Computed values

We ran r2SCAN meta-GGA on AgO2Pt [P2/m, no. 10] and found that its energy of formation is -0.46 eV/atom.
When ordered Ga0.5Al0.5Sb [R3m, no. 160] is calculated with HISS, the theoretical band gap by HISS is 1.26 eV and the theoretical excess of the least direct gap over the band gap by HISS is 0.00 eV.
When ordered Cd0.5Zn0.5SnAs2 [I-4, no. 82] is calculated with Boltzmann equation in r2SCAN+rVV10, the share of the lattice thermal conductivity that is tunnelling between modes at 300 K by the Boltzmann equation in r2SCAN is 1.00 %, the ratio of the best direction's lattice thermal conductivity to the worst's at 300 K by the Boltzmann equation in r2SCAN is 1.00, the lattice thermal conductivity in its worst direction at 300 K by the Boltzmann equation in r2SCAN is 10.16 W/(m K), the mean width of the phonons, as a share of their frequency, at 300 K by the Boltzmann equation in r2SCAN is 1.30 % and the mean lattice thermal conductivity in r2SCAN with dispersion forces at 300 K is 10.2 W/(m K).
When full-Heusler AlCo2Mn (100) is calculated with r2SCAN meta-GGA, the surface energy is 2.27 J/m2.
We ran r2SCAN+rVV10 on NaNi3S3 [P63/m, no. 176] and found that its net moment is 0.00 μB/atom.
We ran r2SCAN meta-GGA on monoclinic double perovskite NbO6ScSr2 and found that its volume is 13.1 Å³/atom.
We ran r2SCAN meta-GGA on CuHf3Si3 (20-1) [C2/m, no. 12] and found that its surface energy is 1.88 J/m2.
When FeGaTa4 [P4/mcc, no. 124] is calculated with r2SCAN, with independent particles, the film's extinction coefficient k at 248 nm is 2.43 and the film's refractive index n at 248 nm is 2.42.
When IrO6Sr3 [P21/c, no. 14] is calculated with r2SCAN, with HSE06's ε∞, the static permittivity is 16.2.
We ran anisotropic Eliashberg theory in r2SCAN on Ga5Ni [I4/mcm, no. 140] and found that its superconducting temperature by anisotropic Eliashberg theory in r2SCAN is 0.1 K.
We ran r2SCAN+rVV10 on SbSc3Te2 [Immm, no. 71] and found that its volume is 25.2 Å³/atom.
We ran r2SCAN+rVV10 on Ba3Ga3N5 [C2/c, no. 15] and found that its volume is 17.2 Å³/atom. When it is measured, the volume is 17.38 Å³/atom (293 K, diffraction).